DFT results

Formula, Symmetry, Case, Functional, Remark, Result, measured
half-Heusler YPdSb, -, -, r²SCAN, -, a 6.577 Å; density 7.402 g cm⁻³; nearest-neighbor distance averaged over all atoms 2.848 Å, a = 6.497 Å (MgAgAs type (half-Heusler))
Ga3Al2P2Bi3, #160, -, r²SCAN, -, density 5.846 g cm⁻³; nearest-neighbor distance averaged over all atoms 2.518 Å; a 4.236 Å; cell length c 52.20 Å; average distance from the Bi site to its 4 nearest neighbors 2.680 Å, -
Na4H2O2BrCl, #6, -, r²SCAN+D4, doubtful, hole effective mass (harmonic mean over directions) 1.236 m0, -
Ge13C, #119, -, vdW-DF2, -, D(E) averaged from about 0.4 eV below to about 0.4 eV above EF 0.147 states/eV per atom, -
intermetallic Nb6VAl, #65, -, TM, -, mean atomic volume 17.0 Å^3/atom, -
BaCuSn, P-6m2, -, SevenNet-0 (machine-learned potential), -, ΔEf -0.44 eV/atom, -
rubidium lithium gallium sulfide RbLiGa2S4, #82, (100) in-plane biaxial strain of +3%, GGA-PBEsol, without LO-TO splitting, highest Γ-point phonon frequency 358 1/cm, -
K2AcScSe4, P2/m, -, HSE, -, mean atomic volume 30.6 Å^3/atom, -
Zr6Ta3Ir2Rh, Cmmm, -, optB88-vdW, -, D(E) averaged from about 0.4 eV below to about 0.4 eV above EF 0.899 states/eV per atom, -
SnGeS4, #82, (100) in-plane biaxial strain of +4.5%, PET-OMAD-S (machine-learned potential), -, mean atomic volume 27.1 Å^3/atom, -
tantalum gallium carbide Ta2GaC, #160, -, GGA-PBEsol, -, mean atomic volume 13.9 Å^3/atom, -
hafnium titanium oxide Hf3TiO8, #12, (001) in-plane biaxial strain of -1.6%, RS-DDH, -, calculated min. direct gap 4.612 eV, -
calcium vanadium oxide CaV2O6, #12, (001) in-plane biaxial strain of -4.5%, r²SCAN+D3(BJ)-ATM, -, calculated VBM–CBM gap 3.36 eV, -
sodium calcium lead bromide Na2CaPbBr6, #146, -, SCAN, -, calculated min. direct gap 4.289 eV, -
intermetallic VCo3Al2, #123, -, HSE, -, ΔEf -0.42 eV/atom, -
intermetallic Zr5Ga, #123, -, MS-PBEl, -, mean atomic volume 21.8 Å^3/atom, -
BCl, #137, at 1.5 gigapascals, HSE06+D3, -, calculated min. direct gap 4.213 eV, -
ZnBe4SSe4, #119, -, r²SCAN, without LO-TO splitting, highest Γ-point phonon frequency 598 1/cm, -
In3Al2PSb4, #160, (0001) in-plane biaxial strain of +1%, GAM, without LO-TO splitting, highest Γ-point phonon frequency 402 1/cm, -
rhombohedral KNbO3, -, -, HSE, -, calculated min. direct gap 4.627 eV, -
TaNiCuAl, F-43m, -, r²SCAN, -, minimum optical phonon frequency ω_min at the Γ point (imaginary modes negative) 146.2 1/cm, -
CaMgYWO6, #8, -, r²SCAN, -, a 9.482 Å; b-axis length 5.814 Å; cell length c 5.447 Å; density 5.758 g cm⁻³; nearest-neighbor distance averaged over all atoms 2.029 Å; conventional unit-cell parameter β 123.7 deg, -
Ca3SiO, Imma, -, CAM-B3LYP, -, mean atomic volume 20.8 Å^3/atom, Ca3SiO (Pnma): volume 20.98 Å³/atom (diffraction)
NaInGeF6, #149, -, PET-MAD-S 1.6 (machine-learned potential), -, incompressibility 26 GPa, -